Within r2SCAN, the sodium iron oxide NaFeO2 [C2/m] (remark: doubtful) is found to have a V/N of 10.5 Å³ per atom. Experiment gives NaFeO2 (Pna21) a volume of 13.60 Å³/atom (diffraction). the magnesium cadmium zinc selenide MgCd2ZnSe4 [Amm2] was studied in PBEsol (remark: doubtful), where its low-frequency dielectric constant equals 10.0. Within PBEsol, hcp Ru [P63/mmc] (-2.4% biaxial strain in the (11-20) plane) is found to have a DOS within ~0.2 eV of E_F of 0.751 states/eV per atom, an average v_F of 6.832 10⁵ m/s, a strain energy E_s of 38.04 meV atom⁻¹ and a direction-averaged in-plane stress σ_ip (positive for tension) of -19.30 GPa. Within EAM (force field), ZrTaCu2 intermetallic [P4mm] ((001) biaxial strain, ε = +2%) is found to have a strain energy E_s of 4.109 meV atom⁻¹ and a direction-averaged in-plane stress σ_ip (positive for tension) of 2.245 GPa. Within r2SCAN, fluorite-type Al2Cu [Fm-3m] (-3% biaxial strain in the (001) plane, other dimensions held) is found to have a lowest zone-centre optic mode frequency (negative when imaginary) of 295.4 cm-1. Within r2SCAN, pyrite PdSe2 (pressurized to 3 GPa) is found to have a DOS within ~0.4 eV of E_F of 0.541 states/eV per atom. the indium telluride InTe [R3m] ((0001) biaxial strain, ε = -1.2%) was studied in PET-OMAD-S+D3(BJ) (machine-learned potential), where its V/N equals 32.2 Å³ per atom. Experimentally, unstrained InTe (Fm-3m) has a volume of 29.22 Å³/atom (diffraction). InGa5P5As [P3m1] (uniaxial strain ε = -1% along [0001]) was studied in PBE, where its strain energy E_s equals 0.964 meV atom⁻¹ and its stress along the uniaxial loading direction (positive for tension) equals -1.389 GPa. Within PBEsol, TiTa2W2Cr intermetallic [C2/m] (uniaxial strain ε = +3.6% along [100]) is found to have a cell length a of 9.015 Å, a b lattice parameter of 5.134 Å, a length of lattice vector c of 5.090 Å, a mass per unit volume of 14.20 g/cm^3, a mean nearest-neighbour (NN) spacing of 2.699 Å and a d_min(Ti–first shell) of 2.545 Å. Within PBEsol, Fe9Co5Ni2 [P4/mmm] (-3.6% uniaxial strain along [100], other dimensions held) (remark: doubtful) is found to have a strain energy E_s of 12.56 meV atom⁻¹. orthorhombic FeSe2 was studied in r2SCAN, where its V/N equals 16.4 Å³ per atom. When it is measured, the volume is 16.51 Å³/atom (148 K, diffraction). Within HSE06@PBE, Sn5MgO6 [P4mm] is found to have a calculated E_g (direct) of 1.996 eV. CaMgAsI [Pmm2] was studied in r2SCAN, where its calculated energy band gap equals 1.47 eV. the hafnium tin oxide HfSn3O8 [C2/m] was studied in PBE, where its m_e* equals 0.27 m_0. Sc2GaN3 [P-3m1] (-2.25% biaxial strain in the (0001) plane, other dimensions held) was studied in PBE, where its calculated energy band gap equals 0.79 eV. Within PET-MAD-S 1.6 (machine-learned potential), ordered In0.5Sc0.5N [P3m1] (P3m1 configuration, 38% heteroatomic pairs) is found to have a V/N of 14.9 Å³ per atom.